CuAgIn2Se4 (I-4) by SOGGA => cell volume per atom 25 Å³/atom
AlB3P2As2 (P3m1), -2% equibiaxial strain in (0001) by DFT (LDA) => cell volume per atom 14 Å³/atom
Hg7S5Te2 (R3m) by DFT-PBEsol => calculated VBM–CBM gap 0.0 eV
BeZn3Te4 (R3m), strained +4.5% in shear between [1-100] and [0001] by DFT-PBEsol => wavenumber of the lowest-lying optical phonon at the Brillouin zone centre (negative if imaginary) 34.46 1/cm, average high-frequency dielectric constant 8.636, mean long-wavelength refractive index 2.939
Ca2NiN2 (I4/mmm) by r2SCAN+rVV10 => cell volume per atom 15 Å³/atom; vs lab value: volume 15.56 Å³/atom (297 K, diffraction)
Na2CaPbCl6 (R3) by DD-r2SCANH => calculated VBM–CBM gap 7.0 eV
Zn6Se2TeS3 (P1) by mTASK => calculated VBM–CBM gap 3.2 eV
Al4NPBi2 (Pm) by DFT (r2SCAN) => D_calc 5.365 g cm⁻³, mean nearest-neighbour (NN) spacing 2.239 angstrom, cell length a 6.471 angstrom, b-axis length 3.880 angstrom, lattice constant c 7.038 angstrom, angle β between the conventional lattice vectors a and c 90.41 °
ordered Cd0.6Zn0.4S0.8Se0.2 (R3m) by DFT-PBEsol => formation energy from the elements -0.7 eV atom⁻¹
SrSiF6 (R-3) by DFT-PBEsol => formation energy from the elements -3.5 eV atom⁻¹
ordered GeS0.25Se0.5Te0.25 (C2/m) by DFT (r2SCAN) => D_calc 5.571 g cm⁻³, mean nearest-neighbour (NN) spacing 2.774 angstrom, cell length a 13.32 angstrom, b-axis length 4.002 angstrom, lattice constant c 6.891 angstrom, angle β between the conventional lattice vectors a and c 99.45 °
TaMo3 (Immm), +1.5% shear strain between [010] and [001] by hybrid DFT (HSE06) => wavenumber of the lowest-lying optical phonon at the Brillouin zone centre (negative if imaginary) 168.8 1/cm
Ti4CN (I-4m2) by DFT (r2SCAN) => ρλ figure of merit for c-axis transport 15.97 10⁻¹⁶ Ω m²
ZrMo4VN6 (R3) by DFT-PBEsol => cell volume per atom 10 Å³/atom
BiAs3S6 (Pmc2_1) by r2SCAN+D3(BJ) => cell volume per atom 23 Å³/atom
MgTaSb (P4/nmm) by DFT-PBEsol => formation energy from the elements -0.2 eV atom⁻¹